Calculated properties

Task: estimate the TPSS result for rutile stannic oxide in #136 ((001) plane strained biaxially by -0.75%).
Answer: volume 12.3 Å³ per atom
In experiments on unstrained SnO2 (P42/mnm), the volume is 11.92 Å³/atom (diffraction).

Task: estimate the DFT-PBEsol result for HfRuTi₂N₄ in #99 (remark: without LO-TO splitting).
Answer: highest zone-center phonon frequency 635 cm⁻¹

Q: What does WC give for RuCu₂Al in #216 (using the NiCu₂Al cell parameters) (remark: doubtful)?
A: The density of states within about 0.2 eV of the Fermi level is 0.319 states/eV per atom.

Q: What does DFT-PBE give for GaSbBP₃ in #156 (remark: doubtful: it includes the strain energy of another functional's geometry)?
A: The formation energy is 0.11 eV per atom.